Simulation summary

Task: estimate the r²SCAN+rVV10 result for potassium mercury cadmium sulfide (K2Hg2CdS4) (Pbcn).
Answer: volume 26.0 Å³ per atom

Task: estimate the r²SCAN result for MgIr8Al7 (R-3m).
Answer: volume 13.5 Å³ per atom

Task: estimate the r²SCAN result for MgSi4C4 (P-6m2).
Answer: volume 10.9 Å³ per atom

Q: What does HSE give for lanthanum aluminum oxide (La4Al2O9) (P2_1/c)?
A: The volume is 15.7 Å³ per atom.

Task: estimate the r²SCAN+rVV10 result for magnesium beryllium silicide (MgBe2Si2) (P-3m1).
Answer: volume 15.1 Å³ per atom

Q: What does r²SCAN+rVV10 give for SiTeSe (I212121)?
A: The volume is 29.5 Å³ per atom.

Task: estimate the HSE result for normal spinel Mg2SnO4 (Fd-3m).
Answer: volume 11.2 Å³ per atom

Q: What does HSE06+D3 give for KHTe (Pbca)?
A: The volume is 28.3 Å³ per atom.

Task: estimate the r²SCAN+rVV10 result for rubidium cadmium indium selenide (RbCdInSe3) (C2/c).
Answer: volume 31.4 Å³ per atom

Q: What does r²SCAN+rVV10 give for RbCeCuSe3 (Cmcm)?
A: The volume is 27.5 Å³ per atom.

Task: estimate the r²SCAN result for intermetallic SrNiAl3 (I4mm).
Answer: volume 19.7 Å³ per atom

Q: What does r²SCAN give for TiMoGeSi3 (P4mm)?
A: The volume is 14.1 Å³ per atom.

Q: What does r²SCAN+rVV10 give for copper scandium selenide (Cu5Sc3Se7) (P3)?
A: The volume is 19.5 Å³ per atom.

Measurements on LaMnO3 (Pnma) find a volume of 12.24 Å³/atom (diffraction).
Task: estimate the HSE result for orthorhombic perovskite LaMnO3.
Answer: volume 12.3 Å³ per atom

Q: What does r²SCANh give for calcium tin selenide (CaSnSe2) (I4_1/amd)?
A: The volume is 26.9 Å³ per atom.

Task: estimate the r²SCAN+rVV10 result for sodium calcium silicide (Na2CaSi4) (R-3m).
Answer: volume 24.2 Å³ per atom

Q: What does r²SCAN+D4 give for GaGeSe (P-3m1)?
A: The volume is 24.1 Å³ per atom.

Q: What does vdW-DF3-opt2 give for cesium tantalum ruthenium telluride (CsTa2RuTe3) (P2_1/m)?
A: The volume is 29.3 Å³ per atom.

Task: estimate the r²SCAN+rVV10 result for cesium yttrium oxide (CsYO2) (P6_3/mmc).
Answer: volume 18.2 Å³ per atom

Q: What does r²SCAN give for ordered MoGa0.75Al4.25 (P321)?
A: The volume is 15.2 Å³ per atom.

Task: estimate the r²SCAN result for Nd3ON2 (Immm).
Answer: volume 16.7 Å³ per atom

Task: estimate the r²SCAN+rVV10 result for Na4SnGeBr2Cl6 (Pm).
Answer: volume 25.2 Å³ per atom

Task: estimate the r²SCAN+rVV10 result for intermetallic LiSnBi3 (R-3m).
Answer: volume 30.6 Å³ per atom

Task: estimate the r²SCAN result for Ta4V5CrGe2 (Amm2).
Answer: volume 14.8 Å³ per atom

Q: What does r²SCAN+rVV10 give for BiSb2As (Cm)?
A: The volume is 30.2 Å³ per atom.

Q: What does r²SCAN give for Sr17LaCoTi6Ge2O36 (I4mm)?
A: The volume is 13.4 Å³ per atom.

Q: What does r²SCAN+rVV10 give for SmBi9 (P2/m) (no spin)?
A: The volume is 33.7 Å³ per atom.

Task: estimate the r²SCANh result for rubidium lutetium tantalum oxide (Rb3Lu5Ta2O14) (Cmcm).
Answer: volume 18.4 Å³ per atom

Q: What does r²SCAN give for intermetallic La4In3 (R-3)?
A: The volume is 31.4 Å³ per atom.

Q: What does r²SCAN give for LiAlSiS4 (I222)?
A: The volume is 23.2 Å³ per atom.

Task: estimate the r²SCAN result for intermetallic Ra3Sn (Pnma).
Answer: volume 55.3 Å³ per atom

Task: estimate the rev-vdW-DF2 result for ZnAs2Br2 (R-3m).
Answer: volume 25.8 Å³ per atom